First-principles data

Sb₂STe₂, two-dimensional crystal; PBE+D3 (remark: doubtful); ionisation energy 6.20 eV
Ta₆WC₇ [C2/m, No. 12]; r²SCAN; unit cell dimension a 9.966 Å; cell length b 4.445 Å; c-axis lattice parameter 7.050 Å; calculated density 14.54 g cm⁻³; ⟨dNN⟩ 2.214 Å; cell angle beta (conventional cell) 98.14 deg
Th₂Cu [I4/mcm, No. 140]; r²SCAN; calculated density 11.47 g cm⁻³; ⟨dNN⟩ 3.015 Å; unit cell dimension a 7.316 Å; c-axis lattice parameter 5.710 Å; mean bond length between the Cu site and its 2 nearest neighbours 2.855 Å; vs observed: a = 7.28 Å (CuAl2 type (C16), X-ray powder diffraction)
H₄MgCdO₄, two-dimensional crystal, biaxially strained in plane by +4%; PBE; electron effective mass m* 0.48 m0
GeSi11 [Cm]; GFN1-xTB (tight binding) (remark: doubtful); electron effective mass m* 0.33 m0
Zn₂SSe [P-4m2, No. 115]; PBEsol (remark: doubtful: it includes the strain energy of another functional's geometry); ΔHf -0.72 eV per atom
carbon, two-dimensional crystal, ΔL/L0 = +2% along the in-plane direction orthogonal to a shortest lattice vector, other dimensions clamped; PBEsol (remark: doubtful: the k-mesh, or the interpolation on it, may be too coarse); ⟨dNN⟩ 1.429 Å; shortest C nearest-neighbour distance 1.429 Å; first-shell C bond distance (max.) 1.447 Å
RuCuAg [I4mm, No. 107], +1.5% equibiaxial strain in (110); PET-OMat-S (machine-learned potential); volume per atom 14.6 Å³/atom
AlPb₂TaO₆ [Pmm2, No. 25], cell parameters taken from ScPb₂TaO₆; r²SCAN; calculated electronic band gap 3.20 eV
InScGaAlO₆ [R3, No. 146]; PBEsol; unit cell dimension a 5.127 Å; c-axis lattice parameter 13.95 Å; calculated density 5.527 g cm⁻³; ⟨dNN⟩ 1.953 Å
MgZnSe₂ [R-3m, No. 166]; PBE (remark: doubtful: the cell is unstable against strain in DFT); Hill-averaged Young's modulus 43.69 GPa
FeIr2Ni4Ge [P4/mmm], -1.5% biaxial strain in the (100) plane, other dimensions held; PBE; calculated electronic band gap 0.00 eV
Nb₂Cu₃Ag [R-3m, No. 166]; PBE; near-Fermi-level density of states (DOS, window half-width ≈ 0.2 eV) 1.648 states/eV per atom
PbOSe [P213]; optB88-vdW; volume per atom 20.3 Å³/atom
Cs₂Sn₂Cl₃Br₃ [Pmm2, No. 25], +2.4% equibiaxial strain in (001); HSE06; calculated electronic band gap 1.58 eV; vs observed: unstrained CsSnCl1.5Br1.5 (alloy, Pm-3m): band gap 2.26 eV (diffuse reflectance)
silver chromium diselenide [R3m, No. 160], -1.5% equibiaxial strain in (11-20); PBE; unit cell dimension a 3.725 Å; c-axis lattice parameter 20.76 Å; calculated density 6.251 g cm⁻³; ⟨dNN⟩ 2.526 Å; shortest Cr nearest-neighbour distance 2.510 Å; first-shell Cr bond distance (max.) 2.582 Å; vs observed: unstrained AgCrSe2 (layered R3m, ordered Ag): a = 3.684, c = 21.238 Å (powder, 300 K, hexagonal setting, X-ray diffraction)